DFT results

| formula | symmetry | system | method | remark | electron affinity [eV] | experimental value |
|---|---|---|---|---|---|---|
| Mg2CaSn2S5 | I4/mmm | (100) surface, 8.0 Å film | PW91 | - | 3.1 | - |
| RbC$_{2}$N$_{3}$ | - | thin (100)-oriented layer, thickness ≈ 9 Å, As substituted for the outermost N | PBE0@PBE | - | 1.6 | - |
| monoclinic MoWS$_{2}$Te$_{2}$ | Cm | ultrathin sheet, layer number N = 1 | LAK | doubtful | 3.0 | - |
| diamond cubic Sn | - | (001) facet, H-terminated 6.6 Å slab | revPBE | - | 4.0 | - |
| tetragonal KO$_{4}$I | I4$_{1}$/a | (001) facet, 13.0 Å thin film | PBE0@PBE | - | 4.2 | - |
| tetragonal InYN$_{2}$ | P4/nmm | (100) facet, 3.4 Å thin film | DFT (PBE) | - | 3.4 | - |
| In2GaAs2Sb | P3m1 | (11-20) surface, 4.3 Å film | r2SCAN+D4 | - | 3.6 | - |
| alpha-quartz SiO$_{2}$ | P3$_{1}$21 | (0001) facet, 7.3 Å thin film | r2SCAN meta-GGA | - | 4.6 | SiO2 (amorphous): electron affinity = 0.9 eV (300 K, approximate) |
| delafossite InCuO$_{2}$ | R$\bar{3}$m | (11$\bar{2}$0) facet, 10.1 Å thin film | DFT-LDA | - | 5.0 | - |
| rhombohedral BiTlS$_{2}$ | R$\bar{3}$m | (11$\bar{2}$0) facet, 4.1 Å thin film | DFT (PBEsol) | - | 3.1 | - |
| WS2 | P63/mmc | sheet, 3 layers | HSE06@PBE | - | 3.7 | WS2 (R3m): electron affinity = 3.62 eV (film, 1 layer, inverse photoemission with UPS) |
| ZnBi | Pbca | (010) surface, 7.9 Å film | revPBE+D3(BJ) | - | 4.0 | - |